Simulation summary

compound, space group, case, theory, volume [Å³ per atom], measured
wurtzite ZnS, P63mc, at 16 GPa, PBEsol, 16.6, ZnS (P63mc) at ambient pressure: volume 19.81 Å³/atom (diffraction)
β-brass (ZnCu), -, -2% biaxial strain in the (111) plane, MACE-MPA-0 (machine-learned potential), 12.6, unstrained ZnCu (Pm-3m): volume 12.77 Å³/atom (diffraction)